DFT results

1. diamond (C), -3% biaxial strain in the (001) plane: PBE computed smallest direct gap 5.379 eV [observed: unstrained C (diamond, Fd-3m): smallest direct gap 7.3 eV]
2. Cs2CuNbSe4 (space group Fddd): HSEsol computed smallest direct gap 2.868 eV
3. NaSb (space group P2_1/c), -1.6% biaxial strain in the (100) plane: RPBE computed smallest direct gap 0.630 eV [observed: unstrained NaSb (P21/c): band gap 0.82 eV]
4. BiCl3, sheet, +1.2% biaxial strain in its plane: HSE06@PBE computed smallest direct gap 4.269 eV
5. ZrPtS2Se2 (space group P2/m): HSE06 computed smallest direct gap 1.396 eV
6. Na2MgZnAs2 (space group P-4m2), -2% biaxial strain in the (001) plane: HSE06@PBE computed smallest direct gap 1.355 eV
7. HgZnS2 (space group P3m1), -3.6% biaxial strain in the (0001) plane: HSE06@PBE computed smallest direct gap 1.323 eV
8. GeSiO4 (space group Cmmm): PBE+D3(BJ) computed smallest direct gap 3.125 eV
9. CsAgO (space group I4/mmm): HSE06 computed smallest direct gap 2.728 eV
10. Ge4SSe3 (space group Pm), -1% uniaxial strain along [010]: HSE06@PBE computed smallest direct gap 1.522 eV
11. W3MoSe8 (space group Imm2): PBE computed smallest direct gap 1.195 eV
12. ferroelectric orthorhombic ZrO2, +1% biaxial strain in the (001) plane, other dimensions held: HSE06@PBE computed smallest direct gap 6.073 eV [observed: unstrained ZrO2 (monoclinic, P21/c): smallest direct gap 5.3 eV (electron energy loss spectroscopy)]
13. Pb5CdTe6 (space group C2/m), +2% uniaxial strain along [100], other dimensions held: LDA computed smallest direct gap 0.942 eV
14. ZrS2, free-standing 2D crystal: HSE06 computed smallest direct gap 2.598 eV
15. MgSc2HfO6 (space group Imm2): PBE computed smallest direct gap 3.023 eV
16. Pb2ZrTiO6 (space group P4mm), -1% uniaxial strain along [110]: LDA computed smallest direct gap 2.057 eV
17. SnGeO2, free-standing 2D crystal: r2SCAN computed smallest direct gap 3.488 eV
18. InAlPSb (space group P3m1), on the lattice of InAlAsSb: rSCAN computed smallest direct gap 0.231 eV
19. GaAl2PAs2 (space group P3m1), at 1.5 GPa: HSE06@PBE computed smallest direct gap 2.333 eV
20. HfZrS4 (space group P-3m1), +3% biaxial strain in the (0001) plane: GW (G0W0 from PBE) computed smallest direct gap 2.243 eV
21. GeO2 (space group I4_1/amd): HSE06@PBE computed smallest direct gap 4.293 eV [observed: GeO2 (rutile, P42/mnm): band gap 4.68 eV (10 K, optical absorption)]
22. GeSi5 (space group P2/m), at 1 GPa: HSE06@PBE computed smallest direct gap 1.217 eV
23. CdZrO3 (space group R3c): B3LYP computed smallest direct gap 4.651 eV
24. SrCdZnAs2 (space group P3m1): PBE (remark: doubtful: the gap is so narrow that the bands may be crossed or inverted) computed smallest direct gap 0.020 eV